Computed values

Formula, Space group, Case, Theory, Cell volume per atom [A^3/atom], measured
Al2Co4CuRh, "Cmmm, orthorhombic", -, GGA-PBEsol, 11.4, -
C10H8FNO2S, "P-1, triclinic", -, rVV10, 10.2, "volume = 10.51 Å³/atom (113 K, diffraction)"
Co7Ni, "P-6m2, hexagonal", -, GGA-PBEsol, 10.3, -
AlCo2Ge, "Fm-3m, cubic", -, WC, 11.5, -
Ag2B, Immm, at 4 GPa, r²SCAN, 14.2, -
C20H16Br4FeS8Se8, "P-1, triclinic", (010) plane strained biaxially by -2.4%, r²SCAN+D3(BJ), 15.4, -
HfS2Se2V, "C2/m, monoclinic", -, r²SCAN+rVV10, 21.4, -
Fe5Si, "P-62m, hexagonal", (0001) plane strained biaxially by +1%, OFR2, 10.4, -